Calculated properties

- hexagonal Sb2Te in P-3m1: r2SCAN+rVV10 a-axis lattice constant 4.313 Å, cell parameter along the c axis 17.78 Å [experimental value: a = 4.272, c = 17.633 Å]
- chalcopyrite cadmium silicon diarsenide, nitrogen atom occupying an arsenic lattice site, site fraction 1/16: HSE06 a-axis lattice constant 5.874 Å, cell parameter along the c axis 10.67 Å, average nearest-neighbor distance at the 4-coordinate dopant site 2.140 Å, per-atom volume change ΔV/V0 -4.118 %
- AuCuF6 in R-3, zinc atom occupying a gold lattice site, site fraction 1/4: r²SCAN (remark: doubtful: two programs disagree under PBEsol) a-axis lattice constant 5.128 Å, cell parameter along the c axis 13.69 Å, average nearest-neighbor distance at the 6-coordinate dopant site 2.014 Å, per-atom volume change ΔV/V0 -5.527 %
- AgMnTiS4 in Imma: PBEsol a-axis lattice constant 7.052 Å, b 7.204 Å, cell parameter along the c axis 10.06 Å